When Co2NiSi6 (space group No. 12) (C2/m ordered phase) is calculated with GFN1-xTB (tight binding), the V/N is 14 Å³ per atom.
When SrAg2Si2 (space group No. 139) is calculated with DFT-PBEsol, the length of lattice vector a is 4.340 Å, the unit-cell edge length c is 10.37 Å, the crystal density is 6.112 g/cm³, the mean nearest-neighbour distance is 2.629 Å, the shortest bond length from Ag to its first coordination sphere is 2.596 Å and the longest Ag bond length in the first coordination shell is 2.596 Å. Measurements on it find a = 4.383, c = 10.464 Å (X-ray powder diffraction) and a density of 5.94 g/cm³ (ThCr2Si2 type, X-ray density, X-ray diffraction).
We ran DFT-PBE on hexagonal lanthanum trichloride (biaxially strained by -0.8% in the (0001) plane) and found that its calculated energy gap is 3.8 eV. In experiments on unstrained LaCl3 (P63/m), the band gap is 7.0 eV.
When SnSi3CGe3 (space group Cm) is calculated with GFN1-xTB (tight binding), the bulk modulus B0 is 95 GPa.
When CoAg2Al (space group No. 166) is calculated with DFT-PBE, the net magnetization is 0.4 μ_B/atom.
We ran PET-OMat-S (machine-learned potential) on MnFe2 (space group No. 164) (biaxially strained by -3% in the (0001) plane) and found that its V/N is 10 Å³ per atom.
We ran DFT-PBEsol on Si4C (space group No. 12) and found that its shortest bond length from C to its first coordination sphere is 1.891 Å and its longest C bond length in the first coordination shell is 1.999 Å.
We ran DFT-PBEsol on antiperovskite La3InC and found that its near-Fermi-level density of states (DOS, window half-width ≈ 0.2 eV) is 0.747 states/eV per atom, its arithmetic mean of the Voigt and Reuss shear moduli is 36.49 GPa, its polycrystalline Young's modulus (Hill) is 91.10 GPa, its elastic modulus C11 is 111.4 GPa, its elastic modulus C12 is 34.74 GPa and its elastic modulus C44 is 35.32 GPa.
We ran PET-OMAD-S (machine-learned potential) on HfZr2N3 (space group Cm) (-1.2% uniaxial strain along [001]) and found that its E(ε) − E(0) is 1.866 meV/atom and its uniaxial stress (tension positive) is -4.380 GPa.
When ordered SnS1.5Te0.5 (space group No. 156) (biaxially strained by +1.2% in the (0001) plane) is calculated with rev-vdW-DF2, the near-Fermi-level density of states (DOS, window half-width ≈ 0.4 eV) is 0.252 states/eV per atom.
When RbCoNiF6 (space group No. 74) is calculated with PBE+U, the E_f is -2.5 eV/atom.
When YTaO4 (space group P-4m2) (at 4.5 GPa) is calculated with DFT-r2SCAN, the calculated energy gap is 2.8 eV. In the lab, YTaO4 (phase not stated) shows an optical gap of 5.1 eV (undoped, absorption and luminescence spectra).
We ran DFT-r2SCAN on CaScMnO4 (space group No. 19) and found that its maximum local spin moment is 3.680 μ_B.
We ran DFT-PBEsol on Cu6Al5 (space group No. 15) and found that its length of lattice vector a is 10.50 Å, its lattice parameter b is 6.703 Å, its unit-cell edge length c is 9.065 Å, its crystal density is 5.473 g/cm³, its mean nearest-neighbour distance is 2.444 Å and its angle between the a and c axes of the conventional cell is 100.8 degrees.
We ran DFT-HSE06 on ordered InP0.5As0.5 (space group No. 122) (+1% strain applied along the [001] axis) and found that its calculated minimum direct energy gap is 0.623 eV.
When Ge2SbInS5 (space group No. 156) is calculated with DFT (LDA), the CBM effective mass is 0.43 m₀.
We ran DFT-PBEsol on LiC (space group No. 71) (+2.4% equibiaxial strain in (001), other strain components zero) and found that its mean nearest-neighbour distance is 1.744 Å, its shortest bond length from C to its first coordination sphere is 1.262 Å and its longest C bond length in the first coordination shell is 1.262 Å.
When MgSnN2 (magnesium tin nitride) (space group No. 160) is calculated with DFT-PBEsol (remark: without LO-TO splitting), the top zone-centre optical mode is 663 1/cm.
We ran DFT-PBEsol on ordered W0.5Mo0.5Si2 (space group No. 12) (biaxially strained by -1% in the (001) plane) and found that its length of lattice vector a is 8.361 Å, its lattice parameter b is 3.163 Å, its unit-cell edge length c is 6.409 Å, its crystal density is 8.285 g/cm³, its mean nearest-neighbour distance is 2.573 Å and its shortest bond length from W to its first coordination sphere is 2.587 Å.
We ran MACE-MPA-0 (machine-learned potential) on MnZn4S5 (space group No. 156) and found that its V/N is 21 Å³ per atom.
We ran DFT-r2SCAN on ordered Hf0.4Zr0.6Se2 (space group No. 12) (+1.5% strain applied along the [010] axis) (remark: doubtful) and found that its near-Fermi-level density of states (DOS, window half-width ≈ 0.4 eV) is 0.252 states/eV per atom.
We ran PW91 on ordered Na0.75Li0.25I (space group No. 215) (remark: without LO-TO splitting) and found that its top zone-centre optical mode is 255 1/cm.
When InAlO3 (space group No. 8) (lattice fixed to that of GaAlO3) is calculated with DFT-PBEsol, the CBM effective mass is 0.30 m₀.
When K4HgP2 (space group No. 166) is calculated with DFT-r2SCAN, the E_f is -0.5 eV/atom.